Computed values

Within DFT (LDA), AuSnBi [F-43m] is found to have a calculated bandgap energy of 0.00 eV. Within DFT-HSE06, Cu₃BiSe₄ [P-43m] is found to have a calculated bandgap energy of 0.00 eV. C₄₂F₂₈ [P-1] was studied in r2SCAN+D3(BJ), where its calculated bandgap energy equals 1.42 eV. ZnHgSeTe [P3m1] was studied in SCAN, where its calculated bandgap energy equals 0.00 eV. GePt2S4Se2 [P3m1] was studied in DFT-HSE06, where its calculated bandgap energy equals 0.56 eV. Within DFT-PBEsol, Y₂NiAl₄Si₂ [I4/mmm] is found to have a calculated bandgap energy of 0.00 eV. Within BEEF-vdW, AlRu7 [P2/m] (on the lattice of AlCu7) is found to have a calculated bandgap energy of 0.00 eV. Within DFT-HSE06, CdGeTeO₆ [P-31c] is found to have a calculated bandgap energy of 3.81 eV. Within DFT-PBEsol, BeAs2 [C2/c] (-0.8% biaxial strain in the (001) plane) is found to have a calculated bandgap energy of 0.27 eV. Within r2SCANh, SnCl₃Br [Pmn2₁] is found to have a calculated bandgap energy of 4.08 eV. Within M06-HF, C₆H₆N₂O₄S [Cc] (at p = 4.5 GPa) is found to have a calculated bandgap energy of 8.96 eV. Within DFT-r2SCAN, CoNiV₂Sb₄ [P-3m1] (-0.75% biaxial strain parallel to (0001)) is found to have a calculated bandgap energy of 0.00 eV. In₂Ge₂O₇ (indium germanate) [Fd-3m] was studied in DFT-r2SCAN, where its calculated bandgap energy equals 2.02 eV. In the lab, In2Ge2O7 (C2/m) shows a band gap of 4.43 eV. Within evGW0@r2SCAN, BeHg₃S₄ [R3m] is found to have a calculated bandgap energy of 0.88 eV. C₁₃H₁₁Br₂N₂Sb [Cm] (+1.6% biaxial strain parallel to (001)) was studied in DFT (LDA), where its calculated bandgap energy equals 2.01 eV. Within DFT-r2SCAN, IrCu₂Te₆ [P-31m] is found to have a calculated bandgap energy of 0.00 eV. Ba₃V₂O₇ [I4/mmm] was studied in SOGGA11, where its calculated bandgap energy equals 0.00 eV. SrHgGeSe₄ [Ama2] (at p = 3 GPa) was studied in DFT-HSE06, where its calculated bandgap energy equals 1.89 eV. As measured, SrHgGeSe4 (Ama2) at ambient pressure has a band gap of 2.42 eV (powder). Bi2Se2S [R3m] was studied in sX-LDA, where its calculated bandgap energy equals 0.72 eV. Ta4IrAg3 [Pmmm] was studied in DFT-HSE06, where its calculated bandgap energy equals 0.00 eV. MnRh₂Ga [Fm-3m] was studied in DFT-PBEsol, where its calculated bandgap energy equals 0.00 eV. Sc3CuPt [P2/m] was studied in SCAN, where its calculated bandgap energy equals 0.00 eV. double perovskite Ba2ScNbO6 [Fm-3m] was studied in DD-r2SCANH, where its calculated bandgap energy equals 4.84 eV. Within DFT-HSE06, Sn₃GeO₈ [Immm] is found to have a calculated bandgap energy of 2.98 eV.